crystal; space group; system; theory; remark; result; experiment
ordered PtNiGe₀.₅Si₁.₅; Pm; uniaxial strain ∥ [100]: +0.75%; WC; -; N(E) within ~0.2 eV of E_F 0.260 states/eV per atom; -
HfSiO₄; F4̄3m; -; PBE; -; "length of lattice vector a 8.244 Å; crystallographic density D_x 3.207 g cm⁻³; mean distance to the closest neighbouring atom 1.684 Å; minimum first-shell distance around Hf 1.937 Å; maximum first-shell Hf–neighbour separation r_max 1.937 Å"; HfSiO4 (tetragonal, I41/amd): density 7 g/cm³ (298 K)
HfSi; Cmmm; with the lattice vectors of TiSi; PBEsol; -; wavenumber of the lowest-lying optical phonon at the Brillouin zone centre (negative if imaginary) 180.2 cm-1; -
LiTi₂O₄ spinel; -; -; r2SCAN; -; average volume per atom 10.6 A^3/atom; volume 10.55 Å³/atom (diffraction)
In₃AsSb₂; I4/mmm; -3% (001) biaxial strain; PBE; doubtful: the k-mesh, or the interpolation on it, may be too coarse; N(E) within ~0.2 eV of E_F 0.571 states/eV per atom; -
Ba2ZrTiO6; Fm-3m; -; PBE; without LO-TO splitting; highest phonon wavenumber at q = 0 (without LO–TO splitting) 749 cm-1; -
B11 ZrAg; P4/nmm; -; LDA; without LO-TO splitting; highest phonon wavenumber at q = 0 (without LO–TO splitting) 218 cm-1; -
Hf2TiVN4; P4mm; -2.4% uniaxial strain along [100]; PBEsol; -; average volume per atom 10.2 A^3/atom; -
FeNiB₂; Imma; -; PBEsol; -; average volume per atom 7.8 A^3/atom; -
BC₂N; P222₁; -; PBEsol; -; average volume per atom 5.8 A^3/atom; -
NaNbS₂; P6₃/mmc; -; r2SCAN; -; average volume per atom 17.9 A^3/atom; volume 17.81 Å³/atom (diffraction)
InAlO₃; Pm3̄m; at 4 GPa; SevenNet-0 (machine-learned potential); -; average volume per atom 10.0 A^3/atom; -
Ir3NiSi4; R3; -; PET-OMat-S (machine-learned potential); -; compression modulus 220 GPa; -
ordered Sn₀.₂₅Si₀.₂₅Ge₀.₅O₂; P1̄; +0.5% (001) biaxial strain; BLYP; -; average volume per atom 10.4 A^3/atom; -
Sr2RuNbO6; P4/mmm; +3% biaxial strain in the (001) plane; SCAN; -; "N(E) within ~0.2 eV of E_F 0.508 states/eV per atom; largest local spin magnetic moment μ_spin 0.001 μB"; -
Mg4Zn3O7; Cm; -; rigid-ion Morse (force field); -; "VRH shear modulus G 105.8 GPa; VRH Young's modulus 264.6 GPa; Poisson's ratio ν_H in the Hill approximation 0.251; polycrystalline longitudinal elastic wave velocity v_l 7.852 km s⁻¹; transverse acoustic velocity v_T in polycrystalline form 4.528 km s⁻¹; Debye temperature derived from elastic moduli 711.2 K"; -
Ba2SrTi3O9; P4/mmm; -; PBE; -; effective mass of electrons 0.57 m_e; -
M'-YTaO₄; -; +1.2% (001) biaxial strain; PBEsol; -; "maximum first-shell Y–neighbour separation r_max 2.553 Å; out-of-plane strain normal to (001) -0.794 %"; -
ZrSSe; -; freestanding sheet, with the lattice vectors of PtSSe; HSE06; -; calculated smallest valence-to-conduction band gap at the same k-point 1.978 eV; -
ordered Hf₀.₅Zr₀.₅CrN₂; Pmm2; -; PBE; -; "N(E) within ~0.2 eV of E_F 0.445 states/eV per atom; spin polarization P close to the Fermi level 28.81 %; largest local spin magnetic moment μ_spin 2.018 μB"; -
TiSnTaSe6; -; sheet; PBEsol; -; N(E) within ~0.2 eV of E_F 0.211 states/eV per atom; -
Cd3ZnSSe3; Pm; -; PBE0@PBE; -; calculated band gap 2.24 eV; -
ordered Hg₀.₅Cd₀.₅S₀.₅Se₀.₅; Pmm2; -; PBEsol; doubtful; "VRH shear modulus G 14.67 GPa; VRH Young's modulus 40.47 GPa; Poisson's ratio ν_H in the Hill approximation 0.379; polycrystalline longitudinal elastic wave velocity v_l 3.384 km s⁻¹; transverse acoustic velocity v_T in polycrystalline form 1.492 km s⁻¹; Debye temperature derived from elastic moduli 167.7 K"; -
Cu₂V₄O₁₁; C2/m; -; PBE; -; mean distance d_avg of the 5 nearest atoms from the Cu site 2.169 Å; -
CsInHf₂O₆; P4/mmm; at 3 GPa; MACE-MPA-0 (machine-learned potential); -; average volume per atom 14.2 A^3/atom; -
PbCdTe₂; Imma; -; PBEsol; -; formation energy from the elements -0.30 eV/atom; -
SrNiSnH; P4/nmm; -; vdW-DF2; doubtful: it includes the strain energy of another functional's geometry; formation energy from the elements -0.40 eV/atom; -
LiAgH₂; Pmn2₁; -; r2SCAN; -; reciprocal of the direction-averaged inverse hole effective mass 0.407 m_e; -
Cr₃Fe₃Sn₂; P6̄m2; uniaxial strain ∥ [0001]: -1%; PET-OMat-S (machine-learned potential); -; "strain-induced change in total energy 1.046 meV/atom; stress along the uniaxial loading direction (positive for tension) -2.396 GPa"; -
Zr₂NbN₃; I4/mmm; uniaxially strained by +1.5% along [001], zero transverse strain; vdW-DF2; -; calculated band gap 0.00 eV; -
Tl₂Mn₃O₇; P1̄; -; PBE+U; -; total magnetic moment per atom 0.75 μ_B/atom; -
CeRh₂P₂; P4/nmm; -; MACE-MPA-0 (machine-learned potential); -; average volume per atom 16.5 A^3/atom; -